Simulation summary

monoclinic Mg2Nb2O7(110) surface (space group C2/m), 5.2 Å film by mTASK -> ionization potential 7.3 eV
monoclinic gallium(II) sulfide (GaS) (space group C2/m), sheet, 3 layers by rVV10 -> ionization potential 5.9 eV [lab value: GaS (P63/mmc): ionisation energy = 6.5 eV (ultraviolet photoemission in ultrahigh vacuum)]
tetragonal Sr2GaNbO6(100) surface (space group I4/m), 11.1 Å film by r2SCAN meta-GGA -> ionization potential 6.1 eV
monoclinic Ga5AlN3Sb3(010) surface (space group Cm), 5.6 Å film by r2SCAN meta-GGA -> ionization potential 5.2 eV
monoclinic silicon (Si) (space group P2_1/m), (010) facet, 3.8 Å film, hydrogen-capped by r2SCAN meta-GGA -> ionization potential 5.8 eV
rhombohedral Ba2AuO2I(11-20) surface (space group R-3m), 4.3 Å film by rev-vdW-DF2 -> ionization potential 3.8 eV
monoclinic Cu2TiTe3 (space group P2_1/m), sheet, 1 layer by HSE06+D3(BJ) -> ionization potential 4.7 eV
In2Ti2O7 (space group C2/m), (110) surface, 5.2 Å film by MS-B86bl -> ionization potential 7.0 eV
trigonal RbKNaSb(10-10) surface (space group P-3m1), 14.6 Å film by r2SCAN meta-GGA -> ionization potential 2.4 eV
CaCoTeO5 (space group C2/c), (010) surface, 9.2 Å film by HSE06 hybrid DFT -> ionization potential 6.0 eV
rhombohedral CaMgP2Se6 (space group R3), sheet, 1 layer by HSE06+D3 -> ionization potential 6.9 eV
trigonal MgPb2S2Se(11-20) surface (space group P3m1), 4.1 Å film by EV93 -> ionization potential 4.8 eV
TlSe-type InGaTe2(100) surface (space group I4/mcm), 12.4 Å film by HISS -> ionization potential 5.6 eV
CdZn2S3 (space group P31m), (10-10) surface, 11.7 Å film by r²SCAN+D3(BJ)-ATM -> ionization potential 6.2 eV
orthorhombic Ca2ZnO3(110) surface (space group Cmc2_1), 11.2 Å film by DFT-LDA (remark: doubtful: the cells may differ in a second way, such as a distortion that only some of them made, so their differences needn't come from the stated change) -> ionization potential 3.8 eV
rhombohedral ZnAlAsS(11-20) surface (space group R3m), 9.8 Å film by r2SCAN meta-GGA -> ionization potential 5.8 eV
trigonal Rb2NaIrCl6(11-20) surface (space group P-3m1), 10.5 Å film by r2SCAN meta-GGA -> ionization potential 5.6 eV
tetragonal LiAgMoO4(100) surface (space group I-4), 12.6 Å film by r²SCAN+rVV10 -> ionization potential 7.1 eV
monoclinic GaAl2Te3 (space group C2/m), sheet, 2 layers by HSE06+D3(BJ) -> ionization potential 5.4 eV
orthorhombic In2SnTeO8(010) surface (space group Cmmm), 10.5 Å film by DFT-LDA -> ionization potential 7.6 eV
MgZrN2, (001) film, about 11 Å thick ({11-20} on the underlying hexagonal axes), with Cd for the outermost Mg by SCAN+rVV10 -> ionization potential 4.1 eV
rhombohedral MnNiF6(11-20) surface (space group R-3), 4.9 Å film by HISS -> ionization potential 10.9 eV
Pt3S2TeSe3, sheet by r2SCAN meta-GGA (remark: doubtful) -> ionization potential 5.8 eV
orthorhombic Cs3H2F(001) surface (space group Immm), 13.0 Å film by r²SCAN+D3(BJ)-ATM -> ionization potential 3.1 eV